Simulation summary

Crystal  Symmetry  System  Functional  Result  experiment
GeSiO₄  #8  substitutional B impurity at the Ge site (B_{Ge}), 25% B-doped  r²SCAN  lattice parameter along the a axis 9.541 Å; cell length b 9.985 Å; lattice parameter c 5.002 Å; mean distance between the dopant and its 4 nearest neighbours 1.463 Å; ΔV/V (per-atom volumes) -6.696 %  -
Cu₂PdGeSe₄  #121  substitutional As impurity at the Se site (As_{Se}), 1/16 substitution  r²SCAN  lattice parameter along the a axis 5.695 Å; lattice parameter c 10.67 Å; mean distance between the dopant and its 4 nearest neighbours 2.391 Å; ΔV/V (per-atom volumes) -0.387 %  -
Ir2CoZn  Cm  Au substituting for Zn, 1 in 9  GGA-PBEsol  lattice parameter along the a axis 4.658 Å; cell length b 2.689 Å; lattice parameter c 8.578 Å; mean distance between the dopant and its 12 nearest neighbours 2.713 Å; ΔV/V (per-atom volumes) 0.812 %  -
FeSi-type ruthenium monosilicide  #198  substitutional Pt impurity at the Ru site (Pt_{Ru}), 1/16 substitution  r²SCAN  lattice parameter along the a axis 4.717 Å; mean distance between the dopant and its 13 nearest neighbours 2.726 Å; ΔV/V (per-atom volumes) 0.571 %  -
Cd4HgSeTe4  Cm  Ga substituting for Cd (site 4 of 4), 1 in 12  r²SCAN  lattice parameter along the a axis 7.945 Å; cell length b 4.587 Å; lattice parameter c 18.80 Å; mean distance between the dopant and its 4 nearest neighbours 2.740 Å; ΔV/V (per-atom volumes) -0.126 %  -
PbBiO₂F  #11  substitutional Sn impurity at the Pb site (Sn_{Pb}), 1/6 substitution  GGA-PBEsol  lattice parameter along the a axis 6.557 Å; cell length b 3.824 Å; lattice parameter c 7.698 Å; mean distance between the dopant and its 4 nearest neighbours 2.223 Å; ΔV/V (per-atom volumes) -0.395 %  -
HfGe3Si2N8  C2/m  -  r²SCAN  lattice parameter along the a axis 10.03 Å; cell length b 5.812 Å; lattice parameter c 5.844 Å  -
Ga₆AlAs₆Sb  #160  -  GGA-PBEsol  lattice parameter along the a axis 4.051 Å; lattice parameter c 69.47 Å  -
Ge14SbSe20  R-3  -  rVV10  lattice parameter along the a axis 10.13 Å; lattice parameter c 28.14 Å  -
AgZn2InTe4  I-42m  Au substituting for Zn, 1 in 8  r²SCAN  lattice parameter along the a axis 6.314 Å; lattice parameter c 12.57 Å; mean distance between the dopant and its 4 nearest neighbours 2.727 Å; ΔV/V (per-atom volumes) 0.158 %  -
Sc₂Zr₃N₄  #164  substitutional In impurity at the Sc site (In_{Sc}), 1/8 substitution  r²SCAN  lattice parameter along the a axis 3.233 Å; lattice parameter c 13.14 Å; mean distance between the dopant and its 6 nearest neighbours 2.318 Å; ΔV/V (per-atom volumes) 0.614 %  -
BaScTe₃  #2  substitutional Y impurity at the Sc site (Y_{Sc}), 1/6 substitution  GGA-PBEsol  lattice parameter along the a axis 6.016 Å; cell length b 7.931 Å; lattice parameter c 8.400 Å; mean distance between the dopant and its 6 nearest neighbours 3.034 Å; ΔV/V (per-atom volumes) 1.438 %  -
Fe2Co5Ni3  P3m1  -  GGA-PBEsol  lattice parameter along the a axis 2.451 Å; lattice parameter c 20.09 Å  -
zincblende aluminum arsenide  #216  substitutional Fe impurity at the Al site (Fe_{Al}), 1/27 substitution  r²SCAN  lattice parameter along the a axis 5.677 Å; mean distance between the dopant and its 4 nearest neighbours 2.443 Å; ΔV/V (per-atom volumes) -0.062 %  -
Y₆Pt₁₃Ga₄  #229  substitutional Au impurity at the Pt site (Au_{Pt}) (next to 6 Y), 1/26 substitution  r²SCAN  lattice parameter along the a axis 9.510 Å; mean distance between the dopant and its 6 nearest neighbours 2.913 Å; ΔV/V (per-atom volumes) 0.421 %  -
AuAg₂SiSe₄  #121  -  r²SCAN  lattice parameter along the a axis 5.834 Å; lattice parameter c 11.68 Å  -
Al4PSb3  Cm  -  r²SCAN  lattice parameter along the a axis 7.353 Å; cell length b 4.247 Å; lattice parameter c 14.12 Å; calculated density 3.856 g/cm3; ⟨dNN⟩ 2.556 Å; mean interatomic distance between aluminum and its 4 nearest neighbouring atoms 2.605 Å  -
TaMo₃S₃Se₅  #156  -  rev-vdW-DF2  lattice parameter along the a axis 3.290 Å; lattice parameter c 25.45 Å  -
Y₃Pd₂Si₃  #11  substitutional Hf impurity at the Y site (Hf_{Y}) (15-fold site), 1/12 substitution  r²SCAN  lattice parameter along the a axis 4.251 Å; cell length b 14.07 Å; lattice parameter c 5.600 Å; mean distance between the dopant and its 15 nearest neighbours 3.239 Å; ΔV/V (per-atom volumes) -1.404 %  -
Cs₂MgCdP₂  #115  -  r²SCAN  lattice parameter along the a axis 4.522 Å; lattice parameter c 8.681 Å  -
sodalite-type tetracalcium trialuminate  -  substitutional Ag impurity at the Ca site (Ag_{Ca}), 1/8 substitution  r²SCAN  lattice parameter along the a axis 8.792 Å; mean distance between the dopant and its 4 nearest neighbours 2.274 Å; ΔV/V (per-atom volumes) -0.590 %  -
Ba₂NCl  #166  substitutional O impurity at the Cl site (O_{Cl}), 14.3% O-doped  r²SCAN  lattice parameter along the a axis 4.123 Å; lattice parameter c 22.16 Å; mean distance between the dopant and its 6 nearest neighbours 3.038 Å; ΔV/V (per-atom volumes) -1.191 %  -
Au₁₃Ag₃  #38  substitutional Cu impurity at the Ag site (Cu_{Ag}) (next to 2 Ag and 10 Au), 1/6 substitution  r²SCAN  lattice parameter along the a axis 8.284 Å; cell length b 8.216 Å; lattice parameter c 8.156 Å; mean distance between the dopant and its 12 nearest neighbours 2.859 Å; ΔV/V (per-atom volumes) -0.864 %  -
CrB-type tantalum monoboride  -  -  r²SCAN  lattice parameter along the a axis 3.278 Å; cell length b 8.690 Å; lattice parameter c 3.153 Å  a = 3.275, b = 8.66, c = 3.153 Å (on the paper's own axes)